Computed values

| Crystal | Space group | System | Functional | Result | experiment |
|---|---|---|---|---|---|
| wurtzite GaAs | - | 2 GPa | vdW-DF-cx | volume 23 Å3/atom | GaAs (F-43m) at ambient pressure: volume = 22.59 Å³/atom (diffraction) |
| LiInHf2O6 (lithium indium hafnium oxide) | Pmm2, no. 25 | 6 GPa | HSE06@PBE | calculated bandgap energy 3.8 eV | - |
| MnFePtPd | Cmmm | - | r²SCAN | density of electronic states g(E) within roughly 0.2 eV on either side of the Fermi level 0.692 states/eV per atom; spin polarisation near the Fermi level -60.78 %; maximum spin magnetic moment on a single atom 3.892 μB | - |
| CdSnAl4O8 (cadmium tin aluminum oxide) | C2/m, no. 12 | - | SevenNet-l3i5 (machine-learned potential) | Hill shear modulus 55.47 GPa; Young's modulus E in the Hill approximation 149.8 GPa; Poisson's ratio νH in the Hill approximation 0.350; longitudinal acoustic velocity (polycrystalline average) 7.063 km s⁻¹; isotropic aggregate VS 3.393 km s⁻¹; Debye temperature from elastic wave velocities 503.2 K | - |
| ordered SrZr0.5Hf0.5O3 | P4/mcc, no. 124 | - | MACE-MPA-0 (machine-learned potential) | volume 14 Å3/atom | - |
| Nb3MoS7Se | P3m1 | +1.5% biaxial strain in the (0001) plane | LDA | total energy per atom referenced to zero strain 6.304 meV per atom; average in-plane stress (tensile positive) 3.542 GPa | - |
| ordered Sn0.5Ge0.5S0.5Te0.5 | Cm, no. 8 | - | PBE | min. S–1NN distance 2.545 angstrom; distance from sulfur to the furthest atom in its first coordination sphere 2.754 angstrom | - |
| FeCoNi | I4mm | -1% biaxial strain in the (100) plane | LDA | density of electronic states g(E) within roughly 0.2 eV on either side of the Fermi level 1.239 states/eV per atom; mean Fermi velocity ⟨vF⟩ 2.493 10⁵ m/s; spin polarisation near the Fermi level -61.38 %; maximum spin magnetic moment on a single atom 2.419 μB | - |
| ordered Hf0.25Zr0.75O2 | Pmm2, no. 25 | +1.6% (100) biaxial strain | PET-OMat-S (machine-learned potential) | total energy per atom referenced to zero strain 4.525 meV per atom; average in-plane stress (tensile positive) 3.728 GPa | - |
| W-Nb-Pt-Ag compound W3Nb3PtAg | Pmmm, no. 47 | - | r²SCAN | E_form 0.1 eV atom⁻¹ | - |
| CaMn2O4 | C2/c | - | PBE | cell length a 6.861 angstrom; lattice parameter b 9.100 angstrom; length of lattice vector c 6.439 angstrom; calculated density 4.177 g/cm3; average nearest-neighbor distance ⟨dNN⟩ 1.963 angstrom; interaxial angle β in the conventional cell 122.2 degrees | CaMn2O4 (marokite, Pbcm): density = 4.63 g/cm³ (single crystal, X-ray density) |
| hexagonal-diamond Ge | P63/mmc | -1.6% biaxial strain in the (10-10) plane | PBEsol | calculated bandgap energy 0.0 eV | - |